Crystal	Space group	System	experiment	Theory	Result
pyrophanite (MnTiO3)	R-3	-1.5% biaxial strain in the (0001) plane	-	PBEsol	magnetization M 0.00 μB/atom
La₄Se₃S₂O₂	No. 38	-	-	PBE	distance from S to its farthest first-shell neighbor 2.762 Å
Ru-Pt compound Ru₄Pt	No. 164	-	-	PBE	V/N 14.2 Å³/atom
cubic PbTiO₃	No. 221	-	PbTiO3 (P4mm): volume 12.68 Å³/atom (298 K, diffraction)	PBEsol	V/N 12.1 Å³/atom